DFT results

| crystal | space group | case | functional | remark | result | measured |
|---|---|---|---|---|---|---|
| LiHg2BSe4 | I-4 | +3% biaxial strain in the (001) plane, other dimensions held | r2SCAN meta-GGA | doubtful | mean electronic relative permittivity 8.915; long-wavelength refractive index (mean over directions) 2.986 | - |
| BeAg2SiS4 | #82 | - | DFT (PBEsol) | - | mean electronic relative permittivity 6.831; long-wavelength refractive index (mean over directions) 2.614; birefringence (extraordinary less ordinary index) -0.102 | - |
| Ba2SrHf2O7 | #139 | - | DFT (PBEsol) | - | mean electronic relative permittivity 4.474; long-wavelength refractive index (mean over directions) 2.115; birefringence (extraordinary less ordinary index) 0.015; lowest optical phonon at the zone centre (negative if imaginary) 31.15 cm⁻¹ | - |
| zinc telluride | #216 | +4.5% shear deformation between [001] and [110] | HLE16 | - | mean electronic relative permittivity 6.390; long-wavelength refractive index (mean over directions) 2.528 | unstrained ZnTe (F-43m): refractive index = 2.719 (at 2000 nm, 293 K, recommended fit to published measurements); unstrained ZnTe (sphalerite, F-43m): electronic permittivity = 7.28 |
| Ga4TeSe2S | #6 | - | EV93 | - | mean electronic relative permittivity 6.875; long-wavelength refractive index (mean over directions) 2.622 | - |
| Ca4SeSF4 | #12 | - | r2SCAN+D3(BJ)-ATM | - | mean electronic relative permittivity 3.288; long-wavelength refractive index (mean over directions) 1.813 | - |
| CdZn4Te5 | P3m1 | -2% biaxial strain in the (0001) plane | DFT (PBEsol) | doubtful | mean electronic relative permittivity 8.827; long-wavelength refractive index (mean over directions) 2.971 | - |
| Sr4PbTe4Se | #8 | - | r2SCAN meta-GGA | - | mean electronic relative permittivity 6.796; long-wavelength refractive index (mean over directions) 2.607 | - |
| SrCa4O5 | C2/m | - | r2SCAN+D4 | - | mean electronic relative permittivity 3.528; long-wavelength refractive index (mean over directions) 1.878 | - |
| BaNiO3 | P63mc | +2% biaxial strain in the (0001) plane | DFT (PBEsol) | doubtful | mean electronic relative permittivity 6.156; long-wavelength refractive index (mean over directions) 2.481 | - |
| RbCdYBr6 | #149 | - | DFT-LDA | - | mean electronic relative permittivity 3.192; long-wavelength refractive index (mean over directions) 1.787; birefringence (extraordinary less ordinary index) -0.151 | - |
| MgZn2SSe2 | #44 | - | r2SCAN meta-GGA | - | mean electronic relative permittivity 5.337; long-wavelength refractive index (mean over directions) 2.310 | - |
| zinc-blende ZnS | F-43m | - | DFT (PBEsol) | - | mean electronic relative permittivity 6.063; long-wavelength refractive index (mean over directions) 2.462; birefringence (extraordinary less ordinary index) 0.000 | electronic permittivity = 5.07 (zincblende), refractive index = 2.37 (at 589 nm); ZnS (wurtzite, P63mc): size of the birefringence = 0.004 (single crystal, at 1400 nm) |
| HfSi5C6 | R3 | +3% biaxial strain in the (0001) plane | r2SCAN+D3(BJ) | - | mean electronic relative permittivity 8.027; long-wavelength refractive index (mean over directions) 2.833; birefringence (extraordinary less ordinary index) 0.051 | - |
| Mg3Zn3S2Se2Te2 | #1 | - | DFT (PBEsol) | doubtful | mean electronic relative permittivity 6.178; long-wavelength refractive index (mean over directions) 2.486 | - |
| Cs4AuCuAs2 | #12 | at p = 8 GPa | DFT (PBEsol) | doubtful | mean electronic relative permittivity 10.79; long-wavelength refractive index (mean over directions) 3.285 | - |